Calculated properties

Mn7S2Cl10 (space group P2/m)
functional: r2SCAN+U+rVV10
remark: the magnetic order is undecided
maximum atomic magnetic moment μ$_{max}$: 4.50 μB
saturation magnetization: 0.70 T
energy of the lowest non-ferromagnetic order relative to the ferromagnetic state: -18 meV per magnetic atom

CaCd$_2$P$_2$ (space group P-3m1)
functional: HSEsol
theoretical smallest valence-to-conduction band separation at the same k-point: 1.62 eV
crystal density: 4.99 g cm⁻³
formation energy with respect to competing phases: -105 meV/atom
lab value: band gap = 1.58 eV (powder, photoluminescence), density = 4.87 g/cm³ (CaAl2Si2 type, X-ray density, X-ray diffraction)

KV$_2$OF$_5$ (space group Imma)
functional: r2SCAN+rVV10
crystal density: 3.16 g cm⁻³
formation energy with respect to competing phases: 67 meV/atom
E$_{coh}$: 5.14 eV atom⁻¹
D(E$_F$): 0.19 per eV per atom

ReO$_3$Br (space group Cm), compare: mixture
functional: LDA against the same mixture
LDA decomposition energy (compound minus competing-phase mixture): 215 meV/atom

CaB$_2$S$_4$ (space group I-4)
functional: HSE06
theoretical smallest valence-to-conduction band separation at the same k-point: 4.66 eV

Ba$_2$LuBeO$_3$(BO$_3$) (space group Cm)
functional: r²SCAN
magnetization M: 0.00 μB/atom

Na$_5$AgAs$_2$ (space group Pmmn)
functional: r²SCAN
V/N: 23.1 Å³ per atom

K2CaHfTe4 (space group P2/m, No. 10)
functional: PBE
ΔE$_f$: -1.14 eV atom⁻¹